DFT results

orthorhombic silicon diselenide (Ibam, No. 72) by rev-vdW-DF2 => average volume per atom 27.7 A^3/atom; vs lab value: volume = 28.28 Å³/atom (diffraction)
monoclinic SnGeSiO6 (P2, No. 3) by DFT-r2SCAN => electron effective mass 0.50 m_e